| formula | symmetry | system | functional | result | expt. |
|---|---|---|---|---|---|
| rock-salt barium polonide | - | temperature: 300 | Boltzmann equation in r2SCAN | lattice thermal conductivity (κ<sub>xx</sub> + κ<sub>yy</sub> + κ<sub>zz</sub>)/3 at 300 K (r2SCAN, BTE) 5.59 W m-1 K-1; 300 K lattice thermal conductivity (LTC) in the lowest-κ direction from r2SCAN Boltzmann transport calculations 5.59 W m-1 K-1; κ<sub>L</sub> anisotropy (max/min) at 300 K from the r²SCAN phonon BTE 1.00; mean phonon Γ/ω at 300 K (r2SCAN BTE) 1.11 %; r2SCAN BTE coherent share of κ<sub>lat</sub> at 300 K 0.71 % | - |
| HfTi3Ir4GeSb3 | P-42m | - | r²SCAN | ρ<sub>calc</sub> 11.00 g/cm^3; decomposition energy (negative if stable) 43 meV atom⁻¹; energy of cohesion 5.92 eV per atom; N(E<sub>F</sub>) 0.71 per eV per atom | - |
| monoclinic Li<sub>2</sub>GeSe<sub>2</sub> | P2<sub>1</sub>/m | (001) slab | r2SCAN+rVV10 | IP 4.03 eV | - |
| trigonal ScBe<sub>2</sub>C<sub>2</sub> | P-3m1 | - | r²SCAN | phonon-limited resistivity at 300 K along the most conductive direction (r2SCAN) 10.73 μΩ cm; maximum-to-minimum directional resistivity ratio from the r²SCAN functional 1.18; electrical resistivity due to phonon scattering at 77 K, calculated with Ziman's formula and the r2SCAN functional 0.25 μΩ cm; phonon-limited (1/ρ)(dρ/dT) at T = 300 K 0.586 % per K; Drude mean free time of electrons at 300 K from the r2SCAN functional 13.6 fs; Drude plasma frequency calculated with r2SCAN 5.64 eV | - |
| tetragonal ZnBi<sub>2</sub> | P4<sub>1</sub>2<sub>1</sub>2 | - | r²SCAN | V/N 35.1 A^3/atom | - |
| V3S | I-42m | - | r²SCAN | V/N 12.5 A^3/atom | volume = 12.86 Å³/atom (diffraction) |
| orthorhombic TaTcSi | Pnma | - | r²SCAN | V/N 15.0 A^3/atom | - |
| ScTi4Ni4CuGe5 | Imm2 | - | HSE | V/N 15.2 A^3/atom | - |
| CaRh2As2 | I4/mmm | spin-orbit: if heavy | r²SCAN | logarithmic average phonon frequency ω<sub>log</sub> in r2SCAN, including any spin-orbit correction 8.8 meV; clean-limit London penetration depth (r2SCAN, with any spin-orbit correction) 103 nm; coherence length ξ of the defect-free superconductor from r2SCAN, with any correction for spin-orbit interaction 73 nm; relative spread of the superconducting gap over the Fermi surface (r2SCAN, with any SOC correction) 72 %; product λ⟨ω²⟩ of EPC constant and mean square phonon frequency in r2SCAN, with any SOC correction 123 meV² | - |
| orthorhombic ThMnB<sub>4</sub> | Pbam | (211) slab | r²SCAN | workfunction 3.45 eV | - |
| orthorhombic TlAl<sub>2</sub>As<sub>3</sub> | Cmc2<sub>1</sub> | wavelength: 630, thickness: 600, diameter: 10, bias: 0.5, gap: HSE06, bands: semilocal | a photodiode's simulation (drift-diffusion, with HSE06's gap and AMSET on r2SCAN's bands) | PD bandwidth 25.19 GHz; quantum efficiency η at λ = 630 nm 89 %; efficiency-bandwidth product 22.44 GHz; photocurrent density at saturation 5574.0 A/cm² | - |
| monoclinic Gd<sub>2</sub>CuTiO<sub>6</sub> | P2<sub>1</sub>/m | - | HSE06, on the structure from r2SCAN, of the electrons alone, at long wavelengths | refr. index 2.203; birefringence 0.072 | - |
| Al₂BiSbP₂TeS₈ | P1, #1 | - | HSE | computed lowest direct bandgap 0.80 eV | - |
| monoclinic CaDy<sub>3</sub>CrMn<sub>3</sub>B<sub>16</sub> | Pm | - | r2SCAN+DMFT at 600 K with a fixed double counting, paramagnetic, with an assumed rate for phonons | DMFT-calculated specific electrical resistance at 600 K 341 μΩ cm | - |
| YSiAsO6 | P312 | - | DD-r2SCANH with spin-orbit coupling | difference between the lowest direct and fundamental band gaps (E<sub>dir</sub> − E<sub>g</sub>) in DD-r2SCANH 0.15 eV | - |
| Ta3Nb3Sn2 | R32 | - | r²SCAN | formation energy from the elements -0.15 eV per atom | - |